* iron trigallide [P4_2/mnm]: vdW-DF-cx calculated VBM–CBM gap 0.39 eV
* SnSTe [P3m1], sheet, 1 layer: r2SCAN meta-GGA calculated VBM–CBM gap 0.00 eV
* HfSnS4 [C2/m]: LDA (VWN) calculated VBM–CBM gap 0.00 eV
* Zn2GeSiN4 [Pc]: revPBE calculated VBM–CBM gap 2.55 eV
* CaFe2P2(101) [I4/mmm], 7.1 Å thin film: r2SCAN meta-GGA (remark: doubtful) calculated VBM–CBM gap 0.00 eV
* Sc2GaAlS6 [Cm]: DFT (PBEsol) calculated VBM–CBM gap 1.20 eV
* HfZrS2Se2 [Cm], two-dimensional crystal, 1 layer thick: r2SCAN meta-GGA calculated VBM–CBM gap 0.93 eV
* vacancy-ordered double perovskite Cs2PtCl6 [Fm-3m]: r2SCAN meta-GGA calculated VBM–CBM gap 2.29 eV [measured: optical gap = 2.16 eV (powder)]